First-principles data

[vdW-DF3-opt2] (101) Hf₄FePt surface (P4/mcc, No. 124), 6.3 Å slab (remark: doubtful: it includes the strain energy of another functional's geometry): E_surf = 2.12 J m⁻²
[HSE06] TiBiSe₂ (P6̄m2, No. 187), neutral titanium-on-bismuth antisite defect (Ti_{Bi}), supercell size: 36 atoms (remark: doubtful): total spin moment m_s of the cell = 10.88 μ_B
[HSE06] Sr₃SiO₅ (P4/ncc, No. 130), germanium-on-oxygen substitution (Ge_{O}) (4-fold site), sublattice concentration 1/20: a-axis length = 7.118 Å, c = 11.05 Å, average distance from the impurity site to its closest neighbour = 2.048 Å, volumetric strain based on volume per atom = 5.071 %
[vdW-DF2] K₂Li₂ZrTe₄ (C2, No. 5), antimony-on-zirconium substitution (Sb_{Zr}), sublattice concentration 1/4: total spin moment m_s of the cell = 1.001 μ_B, highest spin magnetic moment among all atomic sites = 0.090 μ_B
[HSE06] Ta8Au (I4/mmm), (110) surface, 20.4 Å film: average DOS within approximately ±0.2 eV of the Fermi level = 0.736 states/eV per atom
[r2SCAN] Hf₂Sn₂S₃Se₅ (P3m1, No. 156), bromine-on-selenium substitution (Br_{Se}) (site 3 of 5), sublattice concentration 1/15 (remark: doubtful: the moment doesn't fit the electron count, so bands are partly filled on this k-mesh): computed maximum gap around the Fermi energy = 0.499 eV, computed HOMO-LUMO energy gap ΔE_HL = 0.000 eV
[r2SCAN] K₂LaO₆At (Fm3̄m, No. 225): electron effective mass = 0.42 m0
[LDA] ordered Sb₂Se₀.₅Te₂.₅ (Cm, No. 8), neutral missing tellurium atom (V_{Te}) (site 1 of 5), pure-element reservoirs, 30-atom supercell (remark: doubtful: it includes the strain energy of another functional's geometry): energy of formation = 1.58 eV
[r2SCAN+D3(BJ)] SiC (P3m1, No. 156), sodium-on-silicon substitution (Na_{Si}) (site 3 of 5), sublattice concentration 1/35: total spin moment m_s of the cell = 3 μ_B, highest spin magnetic moment among all atomic sites = 0.393 μ_B
[r2SCAN] La₂Au₄GaGe₃ (C222, No. 21): a-axis length = 6.274 Å, lattice parameter b = 6.288 Å, c = 10.62 Å
[r2SCAN] (100) SrCo₂N₂ surface (I4/mcm, No. 140), 6.0 Å slab: ionization potential (IP) = 2.98 eV
[r2SCAN] AgAsO3 (C2/m), (110) surface, 4.1 Å film: electron affinity (EA) = 4.47 eV
[HSE06] NbIr₇ (Fm3̄m, No. 225): average DOS within approximately ±0.4 eV of the Fermi level = 0.563 states/eV per atom
[r2SCAN+rVV10] ordered Sn₀.₂₅Si₀.₇₅ (P1, No. 1): onset energy of strong light absorption (abs. coeff. 10/μm) = 1.581 eV, 589 nm reflectivity = 57.18 %, n(589 nm) = 6.243, k at 589 nm = 2.420, n(193 nm) = 0.826, k at 193 nm = 2.621
[MEAM (force field)] VPd₃ (P6₃/mmc, No. 194): G_VRH = 64.05 GPa, Young's modulus (Voigt–Reuss–Hill average) = 175.2 GPa, C11 = 320.0 GPa, C12 = 188.1 GPa, C13 = 156.6 GPa, C33 = 340.9 GPa; vs lab value: VPd3 (I4/mmm): shear modulus = 75.5 GPa (ultrasonic sound velocities at 10 MHz)
[HSE06] Hf₃GeO₈ (I4̄2m, No. 121), indium-on-hafnium substitution (In_{Hf}) (8-fold site), sublattice concentration 1/12: computed maximum gap around the Fermi energy = 5.643 eV, computed HOMO-LUMO energy gap ΔE_HL = 0.000 eV, total spin moment m_s of the cell = 1 μ_B, highest spin magnetic moment among all atomic sites = 0.100 μ_B
[HSE06] (101̄0) CaScSe₂ surface (R3̄m, No. 166), 6.8 Å slab (remark: doubtful: it includes the strain energy of another functional's geometry): E_surf = 0.96 J m⁻²
[LDA] Sc₃NiAu₂ (P3̄m1, No. 164), platinum-on-gold substitution (Pt_{Au}) (site 3 of 3), 8.33% Pt-doped: average DOS within approximately ±0.4 eV of the Fermi level = 0.784 states/eV per atom
[PBEsol] Sc₂IrAg (P4/mmm, No. 123), lead-on-silver substitution (Pb_{Ag}), sublattice concentration 1/8: substitution energy E_sub = 0.39 eV
[r2SCAN+D3(BJ)] Sb₆STe₈, neutral missing tellurium atom (V_{Te}) (site 2 of 3) in a sheet, supercell size: 30 atoms (remark: doubtful): ionization potential (IP) = 5.22 eV
[SCAN] bismuth dioxide (BiO2) (No. 2), Ir dopant on a Bi site (6-fold site), 1 in every 12 substituted: computed maximum gap around the Fermi energy = 0.296 eV, computed HOMO-LUMO energy gap ΔE_HL = 0.207 eV; vs lab value: undoped BiO2 (C2/c): optical gap = 2.0 eV (at an unstated temperature)
[PBEsol] (101̄0) Hf₆Sb₂As surface (P6̄2m, No. 189), 6.5 Å slab: E_surf = 1.53 J m⁻²
[SevenNet-l3i5 (machine-learned potential)] AgAu₂VSe₄ (P4̄2m, No. 111): highest phonon frequency at q = 0 for the cell used in the calculation = 303.1 1/cm
[PBEsol] (112̄0) CaPtAs surface (P6̄m2, No. 187), 6.3 Å slab: E_surf = 1.21 J m⁻²
[PBEsol] Zn₃Al₂Zr₃N₈ (Cm, No. 8), neutral missing zirconium atom (V_{Zr}) (site 2 of 2), supercell size: 32 atoms: total spin moment m_s of the cell = 3.908 μ_B, highest spin magnetic moment among all atomic sites = 0.851 μ_B
[LDA] cubic SrTiO₃: volume per atom = 11.5 Å³ per atom; vs lab value: volume = 11.85 Å³/atom (diffraction)
[HSE06] Ti3VGe4Si4 (C2), neutral Si-on-Ge antisite (next to 3 Ge, 2 Si, 2 Ti and 3 V), 36-atom cell: average DOS within approximately ±0.4 eV of the Fermi level = 0.246 states/eV per atom
[rVV10] SnTeS4 (Pmn21), sheet, 1 layer: cleavage energy = 0.35 J m⁻²
[r2SCAN+rVV10] Hf₃Pd₃Zn₂ (P6₃/mcm, No. 193), copper-on-zinc substitution (Cu_{Zn}), sublattice concentration 1/8 (remark: doubtful: the average over energy may be far from the value at the Fermi level itself, and can even change the other way): average DOS within approximately ±0.4 eV of the Fermi level = 0.610 states/eV per atom
[PBEsol] Nb4B2SnS (P-6m2): lowest zone-center optical phonon frequency (negative if imaginary) = 91.95 1/cm
[r2SCAN] InGa6As7 (R3m): a-axis length = 4.052 Å, c = 69.57 Å
[r2SCAN] TiMo₃S₇Se (Pm, No. 6), neutral missing sulfur atom (V_{S}) (site 7 of 7), pure-element reservoirs, 24-atom supercell (remark: doubtful: it includes the strain energy of another functional's geometry): energy of formation = 3.19 eV